Al6CuPt3 (space group P3m1) was studied in PET-OMAD-S (machine-learned potential), where its volume equals 15.6 A^3/atom. BiCa4Sb3O14 (space group C2/m) was studied in SOGGA11, where its volume equals 13.8 A^3/atom. SnAuPdSb (space group P3m1) was studied in DFT-r2SCAN, where its volume equals 21.8 A^3/atom. CaMn4Ge6 (space group I-42m) was studied in PET-OMat-S (machine-learned potential), where its volume equals 16.4 A^3/atom. Cu3Pt6WMo2 (space group Cmmm) was studied in DFT-PBEsol, where its volume equals 14.1 A^3/atom. Within DFT-r2SCAN, CuCoMgO3 (space group Pmn21) is found to have a volume of 9.6 A^3/atom. Ni2Co2Pd2Si3 (space group Amm2) was studied in DFT-PBEsol, where its volume equals 11.8 A^3/atom. Within rev-vdW-DF2, Zr2Hf2S7Se (space group Cm) is found to have a volume of 22.6 A^3/atom. CuPd2Ca2 (space group Immm) was studied in PET-OMAD-S (machine-learned potential), where its volume equals 20.0 A^3/atom. Within DFT-PBEsol, CaBa5As6 (space group Amm2) is found to have a volume of 33.3 A^3/atom. Within r2SCAN+rVV10, Fe3Ta2La (space group P4/mmm) is found to have a volume of 15.9 A^3/atom. Mo3Nb2Ti (space group P4/mmm) was studied in DFT-r2SCAN, where its volume equals 16.4 A^3/atom. Within DFT-PBEsol, SnFe5 (space group P2/m) is found to have a volume of 12.3 A^3/atom. Cu2FeSc8 (space group C2/m) was studied in DFT-PBEsol, where its volume equals 19.2 A^3/atom. Within PET-OMat-S (machine-learned potential), InRhY (space group P-62m) is found to have a volume of 21.6 A^3/atom. Within DFT-PBEsol, Ag2ClF2 (space group Fddd) is found to have a volume of 16.5 A^3/atom. Within DFT-PBEsol, Sn2GeTeSe3 (space group Cm) is found to have a volume of 26.2 A^3/atom. In3NAsSb (space group Cm) was studied in DFT-r2SCAN, where its volume equals 25.2 A^3/atom. Within SevenNet-0 (machine-learned potential), AlIn3Pd4 (space group P4/mmm) is found to have a volume of 17.2 A^3/atom. MgIn2SnO6 (space group R3) was studied in OFR2, where its volume equals 12.0 A^3/atom. Within DFT-PBEsol, Ni2Co8Fe3 (space group C2/m) is found to have a volume of 10.6 A^3/atom. Zn7Ag5La (space group C2) was studied in PET-OMAD-S (machine-learned potential), where its volume equals 17.1 A^3/atom. Within DFT-HSE06, CuAgCdMg (space group F222) is found to have a volume of 17.4 A^3/atom. Within DFT-r2SCAN, CsBH4 (space group F-43m) is found to have a volume of 16.5 A^3/atom. Measurements on Mn3Si (Fm-3m) find a volume of 11.67 Å³/atom (diffraction). Within DFT-PBEsol, Mn3Si (space group Pmmn) (remark: doubtful) is found to have a volume of 10.9 A^3/atom. Within PET-OMat-S (machine-learned potential), PtIrTe6 (space group R-3) is found to have a volume of 26.0 A^3/atom. Fe2Pd4Ni5 (space group C2/m) was studied in DFT-r2SCAN, where its volume equals 12.5 A^3/atom. Within DFT-HSE06, RhNaRb2Br6 (space group P-3m1) is found to have a volume of 34.8 A^3/atom. Within rMS-RPBEl, AlAgSTe (space group Cc) is found to have a volume of 26.0 A^3/atom. Within PET-OMat-S+D3(BJ) (machine-learned potential), ZrSrBaS2Te2 (space group Cmcm) is found to have a volume of 29.9 A^3/atom. Ga6Ir2ZrHf3 (space group R3m) was studied in PET-OMat-S (machine-learned potential), where its volume equals 16.9 A^3/atom. Within HSE12s, VZr2Ge6 (space group C222) is found to have a volume of 16.7 A^3/atom.